Calculated properties

At the GW (G0W0@PBE) level, TiGeO₄ (space group F-43m) shows a computed smallest direct gap of 6.879 eV.
According to HSE06@PBE, AgInPCl (space group P3m1) (+1.5% biaxial strain in the (10-10) plane) has a computed smallest direct gap of 1.384 eV.
At the LDA level, a sheet of indium(I) chloride shows a computed smallest direct gap of 2.679 eV.
According to PBE0@PBE, InPS₄ (space group I-4) (+3% strain applied along the [001] axis) has a computed smallest direct gap of 4.282 eV. As measured, unstrained InPS4 (I-4) has a band gap of 3.44 eV.
At the rev-vdW-DF2 level, zinc-blende HfC (space group F-43m) (+2.4% uniaxial strain along [111]) shows a computed smallest direct gap of 0.198 eV.
According to PBE0@PBE, ordered Ga₀.₅Al₀.₅Sb (space group R3m) has a computed smallest direct gap of 1.449 eV.
At the r2SCAN0 level, AlSc₂LaN₄ (space group P2/m) shows a computed smallest direct gap of 2.276 eV.
At the HSE06@PBE level, CaLiP (space group P-62m) ((0001) plane strained biaxially by -1%) shows a computed smallest direct gap of 2.303 eV.
At the GW (G0W0@PBE) level, InBP₂ (space group P-4m2) ((001) plane strained biaxially by +3%) shows a computed smallest direct gap of 0.926 eV.
According to HSE06, MgBi2SnO6 (space group Cm) (at 5 GPa) (remark: doubtful: the step to a band edge, which was taken from another method's bands, may not hold here) has a computed smallest direct gap of 4.276 eV.
According to PBE0, YScAlN3 (space group P3m1) has a computed smallest direct gap of 3.369 eV.
According to PBE0@PBE, SnCSiO₆ (space group P2) has a computed smallest direct gap of 5.184 eV.
At the GW (G0W0@PBE) level, ordered Hf₀.₅Zr₀.₅O₂ (space group P-4m2) shows a computed smallest direct gap of 6.038 eV.
According to PBE0@PBE, thortveitite-type magnesium pyroarsenate has a computed smallest direct gap of 5.838 eV.
At the PBEsol level, HfSi₆C₇ (space group R3m) shows a computed smallest direct gap of 1.226 eV.
According to HSE06@PBE, potassium hydrogen fluoride (space group I4/mcm) (-0.75% strain applied along the [100] axis) has a computed smallest direct gap of 9.816 eV.